[r2SCAN+SOC] RhPt4Al5 (P4/m) (remark: doubtful: it includes the strain energy of another functional's geometry): enthalpy of formation = -0.98 eV atom⁻¹
[SevenNet-0 (machine-learned potential)] Ti4VGa5 (P4/mmm): enthalpy of formation = -0.47 eV atom⁻¹
[HSE] Ni5O8 (C2/m) (remark: not the ground state): enthalpy of formation = -0.95 eV atom⁻¹
[GGA-PBEsol] WCoPt2 (Cmcm): enthalpy of formation = -0.21 eV atom⁻¹
[GGA-PBEsol] BaSrCuO3 (C2/c) (remark: doubtful: it relaxed to a cell whose proportions differ from the given one's by over 8%): enthalpy of formation = -2.11 eV atom⁻¹
[HSE] SrLaAg2Ge2 (P-3m1) (remark: doubtful: it includes the strain energy of another functional's geometry): enthalpy of formation = -0.57 eV atom⁻¹
[HSE] KAlSTe (I2_12_12_1): enthalpy of formation = -1.11 eV atom⁻¹
[r2SCAN+D3(BJ)] TaWS2Se2 (Cm): enthalpy of formation = -0.94 eV atom⁻¹
[GGA-PBEsol] Ta2Cr2MoFe (C2/m): enthalpy of formation = -0.07 eV atom⁻¹
[r²SCAN] CaCuAs (I4_1md): enthalpy of formation = -0.88 eV atom⁻¹
[MACE-MPA-0 (machine-learned potential)] MgFe6Ge4 (R-3m): enthalpy of formation = -0.11 eV atom⁻¹
[rev-vdW-DF2] ZrCo2Al (Pm-3m) (remark: doubtful: it includes the strain energy of another functional's geometry): enthalpy of formation = -0.45 eV atom⁻¹
[GGA-PBEsol] BaSr3Cd4Sb4Br4 (Pm): enthalpy of formation = -1.16 eV atom⁻¹
[PET-OMat-S (machine-learned potential)] Hf3VSe6Te2 (Pm) (remark: doubtful: it includes the strain energy of another functional's geometry): enthalpy of formation = -1.01 eV atom⁻¹
[r2SCAN-L] PtSn2 (P21/c) (remark: doubtful: it includes the strain energy of another functional's geometry): enthalpy of formation = -0.39 eV atom⁻¹
[r²SCAN] dolerophanite (Cu2SO5): enthalpy of formation = -1.07 eV atom⁻¹; vs observed: formation enthalpy = -917 kJ/mol, or -1.188 eV/atom (powder, 298.15 K, HCl solution calorimetry)